Computed values

[WC] Rb2S (rubidium sulfide), slab model of the (111) surface, thickness ≈ 9 Å, Na substituted for the outermost Rb: electron affinity χ = 2.0 eV
[PBEsol] orthorhombic intermetallic TiW (Cmmm), (100) surface, 9.4 Å slab: γ_surf = 2.9 J m-2
[PBE] rock-salt CHf, (001) surface, 20.7 Å slab: computed electronic band gap = 0.0 eV
[r2SCAN] Nb4TaC3N2 (Amm2): density of states N(E) averaged over approximately EF ± 0.4 eV = 0.557 states/eV per atom
[HSE06@PBE] AgInTe2 (I-42d), (110) surface, 6.7 Å film: computed electronic band gap = 1.3 eV [measured: bulk AgInTe2 (I-42d): band gap 1.03 eV]
[PBEsol] trigonal Hg3SeTe2 (P3m1), (11-20) surface, 6.8 Å slab: ionization energy = 5.0 eV
[LDA] CsCl-type MnV, (110) surface, 8.0 Å slab (remark: doubtful): density of states N(E) averaged over approximately EF ± 0.2 eV = 1.063 states/eV per atom
[LDA] Pd3PtGe4 (Pm): computed electronic band gap = 0.0 eV
[PBE+D3(BJ)] SnCuO2 (P4mm), sheet, 2 layers: average nearest-neighbor distance ⟨dNN⟩ = 2.023 Å, thickness d from the bottommost to the topmost atom = 5.943 Å, average layer spacing d_avg = 4.386 Å
[r2SCAN] Al2AsP (P-4m2): mean atomic volume = 22 Å^3/atom
[PBE] orthorhombic SSe3TeZn5 (Imm2), neutral vacant selenium site (site 2 of 3), 30 atoms per supercell: computed maximum bandgap in the neighbourhood of the Fermi energy = 1.286 eV, computed energy separation between the highest filled and lowest empty states = 1.286 eV
[SCAN] rhombohedral C7Si6Ti (R3m), carbon-site boron (site 3 of 7), 4.76% B-doped: total spin moment per cell = 1 Bohr magnetons, largest on-site spin moment = 0.339 Bohr magnetons
[PBE+D3(BJ)] rhombohedral CdS3Te2Zn4 (R3m): lowest zone-center optical phonon frequency (negative if imaginary) = -85.59 cm^-1
[PBE] tetragonal ordered Si2.5Ge0.5N4 (I-4): maximum phonon frequency at Γ (simulation cell) = 921.1 cm^-1, energy of mixing ΔE_mix (reference states: Si3N4 and Ge3N4, both in space group I-43d) = 4.697 meV per atom
[PBE] rhombohedral AlBiO3, (11-20) surface, 5.4 Å slab: ionization energy = 5.1 eV
[PBE] sinoite (N2OSi2), neutral vacant nitrogen site, 30 atoms per supercell: computed maximum bandgap in the neighbourhood of the Fermi energy = 1.636 eV, computed energy separation between the highest filled and lowest empty states = 0.710 eV